Calculated properties

Ge2 Hf4 N3 (space group P6₃/mmc) by r²SCAN => total magnetic moment per atom 0.0 μB per atom
Al8 Lu3 Tm1 (space group R3m) by r²SCAN => r.m.s. velocity on the Fermi surface 4.49 10⁵ m/s, plasma frequency along the a axis 4.03 eV, plasma frequency along the b axis 4.03 eV, plasma frequency ω_p along c 3.78 eV
inverse perovskite Sr₃SnO, (2 1 0) surface by r²SCAN+rVV10 => surface formation energy 1.0 J/m2
Be2BPN4 (space group P21/c), (120) surface by r²SCAN => surface formation energy 1.4 J/m2
RbLi2Bi3Se6 (space group C2/m) by r²SCAN+rVV10 => volume 29 A^3/atom
Mn4 N5 V1 (space group I4/mmm) by r²SCAN => rigidity modulus 128 GPa, tensile modulus 324 GPa
InPS4 (space group I-4) by r²SCAN => calculated VBM–CBM gap 2.9 eV; vs experiment: band gap = 3.44 eV
Yb2V2O7 (space group Fd-3m) by r²SCAN (remark: the magnetic order is undecided) => maximum local magnetic moment 0.82 μB, magnetization 0.00 T, magnitude of the spin polarisation P at the Fermi energy 100 %; vs experiment: net moment = 0.482 μB/atom (give or take 0.1, at 4.2 K, by bulk magnetic measurements)
As12 Ga14 In1 Sb3 (space group I-4), carriers: electrons by HSE06 => HSE06 minimum same-k energy spacing from the lowest conduction band to the next near the conduction band minimum (up to 5 eV) 0.71 eV
In1 Mo3 (space group Pm-3n) by r²SCAN => total magnetic moment per atom 0.0 μB per atom
N2 Sr1 Ti1 (space group P4/nmm) by HSE06 => calculated minimum direct energy gap 1.96 eV, calculated fundamental gap including spin–orbit effects 1.94 eV; vs experiment: band gap = 1.63 eV (polycrystal, optical absorption edge)
ScAlO3 (space group Pnma), (100) surface by r²SCAN => electron affinity χ from a semilocal functional 2.20 eV, VBM depth below vacuum (semi-local functional) 7.58 eV
Be3 Cl1 Li4 O12 V3 (space group P-43n) by r²SCAN+U => K_0 58 GPa
Al3 Be2 Li3 S10 Zn2 (space group I-42d) by r²SCAN => DOS effective mass of electrons m_de 0.42 m₀, hole DOS mass 1.65 m₀, minimum energy separation to the next conduction band for states near the CBM 0.00 eV, effective electron mass m_n* in the direction of lowest mass 0.36 m₀, maximum directional electron effective mass 0.58 m₀, energy separation between the CBM and the opposite-spin conduction band edge 0.00 eV
Ca2ZrO4 (space group Pbam) by r²SCAN => volume 13 A^3/atom
K2Hf2Se5 (space group Cmc21), (001) surface by r²SCAN (remark: perhaps lowered by a distortion) => surface formation energy 0.3 J/m2
ordered Ge₀.₈₇₅Si₀.₁₂₅ (space group R3m) by r²SCAN => total magnetic moment per atom 0.0 μB per atom
Ir4GeSb3 (space group P21/m), (012) surface by r²SCAN => WF 4.8 eV
Cs16W7O29 (space group Pm), pH: 7 by a Pourbaix diagram (r²SCAN, with tabulated energies of ions and oxides) => ΔG_pbx (pH 7, 1.23 V) 0.30 eV/atom, mole fraction of constituent elements other than O and H leached or evolved as gas at 1.23 V, pH 7 100 %, PBR based on oxygen-containing solid products (pH 7, 1.23 V) 0.0
C1 N1 Zr2 (space group P6₃/mmc) by r²SCAN => ΔH_f -1.2 eV/atom
Ca1 Cd1 O4 (space group P2₁/c) by the study of doping limits (r²SCAN, against HSE06's band edges) => p-type doping limit above the VBM -0.70 eV
Cu2 Ga2 Se1 Te3 (space group C2) by r²SCAN+rVV10 => volumetric mass density 5.93 g/cm^3, energy relative to the most stable decomposition products 12 meV atom⁻¹, crystal binding energy relative to isolated atoms 3.44 eV/atom
LiMnN (space group P4/mmm) by r²SCAN => maximum local magnetic moment 2.89 μB, magnetization 0.00 T, magnitude of the spin polarisation P at the Fermi energy 0.00 %, FM stabilisation energy against the most favourable competing order -239 meV per magnetic atom
Al1 Fe2 Si1 (space group Fm-3m) by r²SCAN => K_0 241 GPa
Se4 Ta1 W1 (space group P-3m1) by rVV10 => ΔH_f -0.6 eV/atom
Cu2 S2 Se1 Sn1 (space group Cmc2₁), neutral Cu vacancy by r²SCAN => M_tot(with vacancy) − M_tot(pristine) 0.00 μB
Ag2 Ca1 F6 Mg1 (space group P2₁/c) by r²SCAN+U, scaled to measurement => r2SCAN+U-derived photon energy of Mn(II) emission 2.13 eV
LiC₃₂O₄N₂H₃₃ (space group P1), (0 1 1) surface by r²SCAN+D4 => surface formation energy 0.1 J/m2
Ca1 Si1 Sr1 (space group Pnma) by an optimally tuned hybrid (PBE-based) => tuned percentage of short-range HF exchange 14.9 %, Wannier spread Ω of the orbital used for tuning 5.11 Å²
Bi4 Mg1 O9 (space group P2/c) by r²SCAN => ΔH_f -1.3 eV/atom
CaHg3Cd3O6(OH)Cl (space group Cm) by G₀W₀@r²SCAN (with r²SCAN's spin-orbit coupling added) => calculated smallest direct gap from G0W0 with spin-orbit coupling 2.15 eV, calculated difference between the direct and fundamental band gaps (G0W0+SOC) 0.00 eV
Ge4 Zr5 (space group P1), temperature: 1200 by PET-MAD, by classical dynamics => average linear CTE (300–1200 K, MD with a universal MLIP) 8.8 ppm/°C